Simulation summary

Within B3LYP, LiNO3 (lithium nitrate) (R-3c) is found to have an a-axis lattice constant of 4.722 Å and a lattice constant c of 15.389 Å. In the lab, it shows a = 4.692, c = 15.22 Å.

Within vdW-DF3-opt2, NaBO2 (sodium metaborate) (R-3c) is found to have an a-axis lattice constant of 11.913 Å and a lattice constant c of 6.312 Å. In experiments on it, a = 11.925, c = 6.439 Å (X-ray diffraction).

orthorhombic bixbyite manganic oxide was studied in HSEsol, where its a-axis lattice constant equals 9.324 Å, its length of lattice vector b equals 9.376 Å and its lattice constant c equals 9.282 Å. In the lab, it shows a = 9.412, b = 9.418, c = 9.423 Å (diffraction, on the paper's own axes).

Within B3LYP, PbFeO(BO3) (Pnma) is found to have an a-axis lattice constant of 7.446 Å, a length of lattice vector b of 6.054 Å and a lattice constant c of 8.285 Å. In experiments on it, a = 7.009, b = 5.941, c = 8.334 Å (X-ray diffraction, on the paper's own axes).

Within optB86b-vdW, KInS2 (C2/c) is found to have an a-axis lattice constant of 11.012 Å, a length of lattice vector b of 11.011 Å, a lattice constant c of 15.010 Å and a beta of 100.70 degrees.

KCu3S2 (C2/m) was studied in GGA-PBE, where its a-axis lattice constant equals 14.640 Å, its length of lattice vector b equals 3.913 Å and its lattice constant c equals 8.374 Å. Measurements on it find a = 14.773, b = 3.946, c = 8.182 Å (single crystal, X-ray diffraction, on the paper's own axes).

Within PBE+D3, LaAuSb2 (P4/nmm) is found to have an a-axis lattice constant of 4.436 Å and a lattice constant c of 10.306 Å. In experiments on it, a = 4.436, c = 10.432 Å (diffraction).

hcp elemental erbium was studied in rVV10, where its a-axis lattice constant equals 3.575 Å and its lattice constant c equals 5.566 Å. Experiment gives Er (P63/mmc) a = 3.559, c = 5.595 Å (hexagonal close-packed).

Within OFR2, filled skutterudite CeRu4P12 is found to have an a-axis lattice constant of 8.043 Å. As measured, it has a = 8.042 Å (polycrystal, X-ray diffraction).

trigonal elemental selenium was studied in r2SCAN+D3, where its a-axis lattice constant equals 4.325 Å and its lattice constant c equals 5.021 Å. When it is measured, a = 4.366, c = 4.959 Å (hexagonal (hP3)).

α-dibismuth trimolybdenum dodecaoxide was studied in GGA-PBEsol, where its a-axis lattice constant equals 7.693 Å, its length of lattice vector b equals 11.350 Å, its lattice constant c equals 11.885 Å and its beta equals 114.56 degrees.

Ba2SmInSe5 (Cmc2_1) was studied in optB88-vdW, where its a-axis lattice constant equals 4.324 Å, its length of lattice vector b equals 19.013 Å and its lattice constant c equals 13.362 Å. In the lab, it shows a = 4.287, b = 18.805, c = 13.25 Å (153 K, diffraction, on the paper's own axes).